Calculated properties

Compound  Symmetry  System  Method  Remark  V/N [Å³/atom]  experimental value
calcium copper bismuth antimonide (Ca$_{2}$Cu$_{2}$BiSb)  P$\bar{4}$m2  -  LDA  -  22.1  -
Sr2RuAlO6  Fm-3m  +1% biaxial strain in the (001) plane  r2SCAN  not the ground state  11.6  -
lutetium bismuth oxide (LuBiO$_{4}$)  P2$_{1}$/c  -  PET-MAD-S 1.6 (machine-learned potential)  -  13.0  -
AuNiIn2  P3m1  -  PBEsol  -  18.9  -
Cd$_{3}$Be$_{2}$SSe$_{4}$  I$\bar{4}$m2  -  PBEsol  -  22.5  -
CoPdSe3  R3c  -  PET-OMAD-S (machine-learned potential)  -  17.8  -
vanadium gallium fluoride (VGaF$_{3}$)  Pm$\bar{3}$m  -  PBEsol  -  13.5  -
platinum niobium sulfide (Pt$_{3}$Nb$_{2}$S$_{8}$)  P$\bar{3}$m1  -  SCAN+rVV10  -  24.8  -
rock-salt hafnium(III) nitride  Fm$\bar{3}$m  under uniaxial strain of +2.4% in the [111] direction  MACE-MPA-0 (machine-learned potential)  -  11.7  unstrained HfN (Fm-3m): volume 11.53 Å³/atom (diffraction)
calcium hafnium sulfide (Ca$_{6}$HfS$_{8}$)  Fm$\bar{3}$m  under uniaxial strain of -3% in the [111] direction  r2SCAN  -  23.8  -
rock-salt indium monoarsenide  -  -  TM  -  22.4  InAs (F-43m): volume 27.79 Å³/atom (diffraction)
scandium gallium nitride (Sc$_{3}$GaN$_{4}$)  P$\bar{6}$m2  -  LDA  -  12.3  -